First-principles data

Within HISS, MnIn intermetallic (P6/mmm) is found to have a calculated band-gap energy of 0.00 eV.

Experimentally, unstrained ZrN (Fm-3m) has an electron–phonon coupling constant of 0.67. Within r²SCAN, rock-salt zirconium mononitride (Fm-3m) (biaxially strained by +0.8% in the (110) plane) is found to have an electron-phonon interaction constant lambda of 0.863 and an electron mean free path λ (300 K) of 4.574 nm.

Within N12, LaGa3Al4 intermetallic (P4/mmm) is found to have a cell volume per atom of 19.2 Å3/atom.

ZrRhPdAl intermetallic (F-43m) was studied in GGA-PBEsol, where its near-Fermi-level density of states (DOS, window half-width ≈ 0.2 eV) equals 0.682 states/eV per atom, its ⟨vF⟩ equals 3.945 10⁵ m/s, its unscreened plasma energy averaged over polarisation directions equals 4.199 eV and its product of resistivity and electron mean free path, averaged over directions equals 11.31 10⁻¹⁶ Ω m².

ordered SnS0.8Se0.2 (R-3m) was studied in PET-OMAD-S (machine-learned potential), where its K0 equals 59 GPa.

CaScAs (calcium scandium arsenide) (P4/nmm) was studied in HSE06, where its second-order elastic constant C33 equals 118.7 GPa, its second-order elastic constant C44 equals 42.66 GPa, its VRH Poisson's ratio equals 0.198, its longitudinal wave speed cL in a polycrystal equals 5.606 km s⁻¹, its aggregate shear-wave velocity VS equals 3.439 km s⁻¹ and its Debye temperature (elastic) equals 394.8 K.

When MgS (Fm-3m) is measured, the volume is 17.61 Å³/atom (diffraction). Within HSE06, wurtzite magnesium sulphide is found to have a cell volume per atom of 22.7 Å3/atom.

Within TASK, CaZn4Se5 (calcium zinc selenide) (I-4m2) is found to have a hole eff. mass (directional harmonic avg.) of 0.792 m0.

Within r²SCAN, InScO3 (indium scandium oxide) (Imma) (in the YScO3 lattice) is found to have a lowest Γ-point phonon frequency excluding acoustic modes (imaginary reported as negative) of 42.69 cm-1.

orthorhombic tricopper germanide (biaxially strained by -1.5% in the (001) plane) was studied in r²SCAN, where its near-Fermi-level density of states (DOS, window half-width ≈ 0.2 eV) equals 0.269 states/eV per atom, its strain-induced change in total energy equals 3.260 meV atom⁻¹ and its average in-plane stress (tensile positive) equals -2.811 GPa.

Zn2Pd2La4BC (I4/mmm) (-2.4% axial strain in the [100] direction) was studied in HSE06, where its near-Fermi-level density of states (DOS, window half-width ≈ 0.2 eV) equals 0.468 states/eV per atom, its strain-induced change in total energy equals 2.102 meV atom⁻¹ and its σ_uniaxial (tensile > 0) equals -1.238 GPa.

HfSnS4 (hafnium tin sulfide) (P-3m1) (biaxially strained by +1.5% in the (0001) plane) was studied in r2SCAN+D3(BJ), where its cell volume per atom equals 23.0 Å3/atom.

When V2TiO5 (berdesinskiite, C2/c) is measured, the density is 4.536 g/cm³ (from X-ray cell). V2TiO5 (vanadium titanium oxide) (Cmcm) was studied in r²SCAN, where its density equals 4.202 g/cm^3, its average nearest-neighbor distance ⟨dNN⟩ equals 1.917 Å, its a equals 3.724 Å, its cell parameter along the b axis equals 9.958 Å, its lattice constant c equals 9.793 Å and its ⟨dNN⟩ (V site, 6-fold coordination) equals 2.012 Å.

Within rVV10, ordered Hf0.5Zr0.5SeTe (C2/m) (biaxially strained by -1.6% in the (100) plane) is found to have a cell volume per atom of 28.4 Å3/atom.

Within OFR2, ScGa2AlN4 (P3m1) is found to have an enthalpy of formation of -1.14 eV/atom.

ordered Mg0.75Cd0.25Te (P-4m2) was studied in r²SCAN, where its cell volume per atom equals 34.2 Å3/atom.